Calculated properties

Formula; Symmetry; Method; Remark; Result; measured
hexagonal Rb2MnF6; -; DFT-PBE; -; "ρ_calc 3.57 g/cm³; energy above the convex hull of competing phases 5 meV/atom; cohesive energy (E_coh) 4.09 eV/atom"; density = 3.98 g/cm³ (hexagonal, K2MnF6 type, X-ray density)
Ra2TeF2; No. 139; r2SCANh; -; formation energy -3.30 eV/atom; -
Cu3Ni2SbO6; No. 12; DFT-r2SCAN; -; "largest atomic magnetic moment 1.63 μB; magnetisation μ0M 0.00 T; min(E_non-FM) − EFM -6 meV per magnetic atom"; -
BaLaFe2O6; R-3; DFT-r2SCAN; -; "ρ_calc 6.64 g/cm³; energy above the convex hull of competing phases 10 meV/atom; cohesive energy (E_coh) 5.75 eV/atom; density of states at the Fermi level 0.05 per eV per atom"; -
TiCrAs2; No. 164; DFT-PBEsol; -; net spin moment 0.00 Bohr magnetons per atom; -
Cs3LiVS5; No. 2; DFT-r2SCAN; -; "ρ_calc 3.05 g/cm³; energy above the convex hull of competing phases 36 meV/atom; cohesive energy (E_coh) 3.65 eV/atom"; -
CuMnF4; No. 14; DFT-r2SCAN; -; formation energy -2.36 eV/atom; -
La2Mn2O7; No. 36; DFT-r2SCAN; the magnetic order is undecided; "largest atomic magnetic moment 2.36 μB; magnetisation μ0M 0.00 T; min(E_non-FM) − EFM -16 meV per magnetic atom"; -
La2U2O9; No. 164; r2SCAN+U; -; volume per atom 15.2 Å³/atom; -
MnPoBr6; R-3; r2SCAN+U+rVV10; the magnetic order is undecided; "largest atomic magnetic moment 4.57 μB; magnetisation μ0M 0.00 T; min(E_non-FM) − EFM 0.0 meV per magnetic atom"; -
Ni3Zn; Pm-3m; DFT-r2SCAN; -; net spin moment 0.36 Bohr magnetons per atom; -
Cr2O3F3; No. 43; r2SCAN+rVV10; -; "ρ_calc 3.65 g/cm³; energy above the convex hull of competing phases 155 meV/atom; cohesive energy (E_coh) 4.60 eV/atom"; -
Lu2Hf3O9; No. 8; DFT-r2SCAN; -; formation energy -3.80 eV/atom; -
CsAgClF2; No. 140; DFT-r2SCAN; -; formation energy -1.78 eV/atom; -
HfB2O5; Pnnm; DFT-r2SCAN; -; formation energy -2.89 eV/atom; -
U2PN; No. 194; r2SCAN+rVV10; -; net spin moment 0.00 Bohr magnetons per atom; -
NaCrAs; No. 129; DFT-r2SCAN; -; "ρ_calc 4.22 g/cm³; energy above the convex hull of competing phases -18 meV/atom; cohesive energy (E_coh) 2.92 eV/atom; density of states at the Fermi level 0.53 per eV per atom"; -
CaBe2O3; No. 36; DFT-r2SCAN; -; bulk elastic modulus 156 GPa; -
SnP3; No. 166; DFT-r2SCAN; -; volume per atom 21.3 Å³/atom; volume = 20.65 Å³/atom (diffraction)
YScO3; No. 148; DFT-PBE; -; net spin moment 0.00 Bohr magnetons per atom; -
LuW4N; No. 139; DFT-r2SCAN; -; net spin moment 0.00 Bohr magnetons per atom; -
Li2BeSnS4; No. 82; DFT-r2SCAN; -; volume per atom 19.8 Å³/atom; -
RbNiCl3; P63/mmc; DFT-PBE; -; formation energy -1.23 eV/atom; -
Fe5GeTe2; No. 139; r2SCAN+rVV10; -; "largest atomic magnetic moment 2.73 μB; magnetisation μ0M 1.10 T; absolute value of the spin polarization at EF 11 %; min(E_non-FM) − EFM 4 meV per magnetic atom"; -